Computed values

KLiBe2F6 in I4 by DFT (r2SCAN) => mean atomic volume 14.3 Å^3/atom
CuZnCl3 in R-3c by hybrid DFT (HSE06) => computed smallest valence-to-conduction band separation at the same k-point 2.72 eV
Rb4ZnSbCl3 in P63/mmc by hybrid DFT (HSE06) => mean atomic volume 35.7 Å^3/atom
Li₃SbSe₃ in P2₁3 by hybrid DFT (HSE06) => computed energy gap 2.36 eV
EuTaN₂ in R-3m by DFT (r2SCAN) (remark: the magnetic order is undecided) => maximum local magnetic moment 6.53 Bohr magnetons, magnetisation μ_0M 0.00 T, modulus of the electron spin polarization P(E_F) 0.0 %, energy advantage of parallel spin alignment over the best alternative arrangement -2 meV per magnetic atom
ScPtCu₄ in F-43m by DFT (r2SCAN) => density 10.27 g/cm³, decomposition energy ΔE_d (compound minus competing phases) 20 meV/atom, cohesive energy 4.63 eV/atom, DOS at the Fermi level 0.76 per eV per atom
KNbO₂F₂ in Cmc2₁ by hybrid DFT (HSE06) => computed energy gap 3.82 eV
sulvanite-type copper tantalum sulfide by r2SCAN with independent particles and HSE06's gap, at long wavelengths => static birefringence Δn (IPA) 0.000, static refractive index in the independent-particle approximation 2.46; vs experiment: Cu3TaS4 (P-43m): refractive index = 2.19 (film, at 852 nm, optical interference fringes)
CaMgPb2 in Fm-3m by DFT (r2SCAN) => solar absorptance of a flat surface 21 %, plasmonic quality factor −ε_1/ε_2 at 555 nm 1.42, power reflection coefficient at 555 nm 67 %, light transmittance τ_v of a layer of thickness 10 nm under daylight illumination 56 %, reflectance difference between polarizations at 555 nm 0 points, middle principal plasma frequency normalised by the highest 1
alpha-quartz-type gallium arsenate by r2SCAN+rVV10 => magnetic moment 0.00 Bohr magnetons per atom
Rb₂Ga₁₂Se₁₃ in Amm2 by r2SCAN+rVV10 => magnetic moment 0.00 Bohr magnetons per atom
TlI₃ (thallium triiodide) in C2/m by r2SCAN+rVV10 (remark: without LO-TO splitting) => highest optical phonon frequency at Γ 116 cm⁻¹